We ran DFT (r2SCAN) on Er1 Ru3 Si2 (space group Imma) and found that its volume per atom is 16 A^3/atom.

We ran DFT (r2SCAN) on Gd3 H1 K3 N1 O5 (space group Cm) and found that its volume per atom is 16 A^3/atom.

We ran DFT (r2SCAN) on SmYO2Br2 (space group Pmma) and found that its volume per atom is 21 A^3/atom.

We ran r²SCAN+rVV10 on Rb4 Sb3 Sc3 Se8 (space group P-3m1) and found that its volume per atom is 28 A^3/atom.

We ran DFT (r2SCAN) on ordered LaGa0.5Al1.5 (space group P-6m2) and found that its volume per atom is 25 A^3/atom.

We ran DFT (r2SCAN) on Nb2 Si1 (space group Pnma) and found that its volume per atom is 16 A^3/atom.

We ran r²SCAN+rVV10 on As1 Sb1 Te3 (space group C2/m) and found that its volume per atom is 31 A^3/atom.

We ran DFT (r2SCAN) on Ag1 K1 O6 V2 (space group C2/c) and found that its volume per atom is 15 A^3/atom.

When Cu2TiTe4 (space group P-3m1) is calculated with vdW-DF-cx, the volume per atom is 24 A^3/atom.

We ran DFT (r2SCAN) on perovskite NdCuO3 (space group Pnma) and found that its volume per atom is 11 A^3/atom.

We ran DFT (r2SCAN) on O12 Pb2 Sc4 Ti1 (space group P-1) and found that its volume per atom is 12 A^3/atom.

When Bi1 Rh3 Sn1 (space group P-6m2) is calculated with r²SCAN+rVV10, the volume per atom is 18 A^3/atom.

When Ge1 H6 Ni1 O6 (space group R-3) is calculated with r²SCAN+U, the volume per atom is 7 A^3/atom.

When K1 Nb1 O6 Te1 (space group P4_1) is calculated with DFT (r2SCAN), the volume per atom is 15 A^3/atom.

When ordered Ta3Se0.5S0.5 (space group P4mm) is calculated with r²SCAN+D4, the volume per atom is 18 A^3/atom.

We ran r²SCANh on N5 O1 Rb5 Ti3 (space group Ima2) and found that its volume per atom is 21 A^3/atom.

We ran r²SCAN+U+rVV10 on Co16 Mo1 O37 Te7 (space group P1) and found that its volume per atom is 12 A^3/atom.

When CsAlW2O8 (space group P-3m1) is calculated with r²SCAN+rVV10, the volume per atom is 18 A^3/atom.

Measurements on Cr1 F6 Na1 Rb2 (Fm-3m) find a volume of 14.91 Å³/atom (diffraction). When Cr1 F6 Na1 Rb2 (space group Fm-3m) is calculated with r²SCAN+U, the volume per atom is 15 A^3/atom.

In experiments on BaSiN2 (Cmce), the volume is 15.09 Å³/atom (150 K, diffraction). When BaSiN2 (space group Cmce) is calculated with r²SCAN+rVV10, the volume per atom is 15 A^3/atom.

We ran DFT (r2SCAN) on Ni1 Pd3 Si4 (space group C2/m) and found that its volume per atom is 14 A^3/atom.

Experimentally, NiP2 (C2/c) has a volume of 14.50 Å³/atom (diffraction). When monoclinic nickel diphosphide (ISPIN = 1) is calculated with DFT (r2SCAN), the volume per atom is 15 A^3/atom.

When ordered Ta0.5Nb0.5N (space group P6_3mc) is calculated with DFT (r2SCAN), the volume per atom is 11 A^3/atom.

When Ge4 V7 (space group P6_3/mmc) is calculated with DFT (r2SCAN), the volume per atom is 14 A^3/atom.

When Ni4OF6 (space group P-1) is calculated with r²SCAN+U, the volume per atom is 11 A^3/atom.

When Pd3 Te2 (space group Cmcm) is calculated with DFT (PBEsol), the volume per atom is 19 A^3/atom.

We ran DFT (PBEsol) on TiRh3Ga2 (space group Cmmm) and found that its volume per atom is 14 A^3/atom.

We ran r²SCAN+rVV10 on Ba1 Be2 N2 (space group I4/mcm) and found that its volume per atom is 13 A^3/atom.

We ran HSEsol on Bi2Zr2O7 (bismuth zirconate) (space group Fd-3m) and found that its volume per atom is 14 A^3/atom.

We ran DFT (r2SCAN) on B1 Co4 Si3 (space group R3) and found that its volume per atom is 10 A^3/atom.

We ran DFT (r2SCAN) on Bi1 Nb4 Ta19 Tl1 (space group P4mm) and found that its volume per atom is 19 A^3/atom.

When Ag3 In4 O8 (space group R-3m) is calculated with DFT (r2SCAN), the volume per atom is 16 A^3/atom.